wurtzite gallium nitride (P6_3mc, hexagonal) was studied in revPBE+D3, where its electronic permittivity equals 5.84. In the lab, it shows an electronic permittivity of 5.5. Within LAK, monoclinic Li3NiCoMnO6 (C2, monoclinic) is found to have a volume of 8.6 Å³/atom. Within r2SCANh, KAsSe2 (Cc) is found to have a theoretical least direct gap of 2.48 eV. Within PBE0, hexagonal BaFe12O19 (barium hexaferrite) (P6_3/mmc, hexagonal) (cell and ions relaxed in r2SCAN+U) is found to have a theoretical band gap of 3.44 eV. Within B3LYP, KInSe2 (C2/c) is found to have a lattice constant a of 11.788 Å, a lattice constant b of 11.811 Å, a lattice constant c of 15.969 Å and a cell angle β of 99.72 degrees. Within MS2, cobalt chromite spinel is found to have a lattice constant a of 8.318 Å. Experimentally, it has a = 8.332 Å (powder). pseudowollastonite-type strontium metasilicate (r2SCAN-optimized structure) was studied in diffusion Monte Carlo, where its cohesive energy equals 6.28 eV per atom. O3-lithium cobalt oxide was studied in AM05, where its bulk modulus equals 153 GPa. In experiments on it, the bulk modulus is 149 GPa. Within PBE0, szomolnokite (FeSO4·H2O) (C2/c) is found to have a spin moment of Fe of 3.48 μB. Within LC-ωPBE, α-strontium metatantalate (r2SCAN-optimized structure) is found to have a theoretical band gap of 10.36 eV. Experiment gives it a band gap of 4.4 eV (orthorhombic). Within rVV10, antifluorite sodium selenide is found to have an energy of formation of -1.11 eV/atom. Experimentally, it has a formation enthalpy of -341.4 kJ/mol (298 K). Within r2SCANh, zinc-blende silicon carbide is found to have a lattice constant a of 4.348 Å. When it is measured, a = 4.36 Å (3C, 300 K).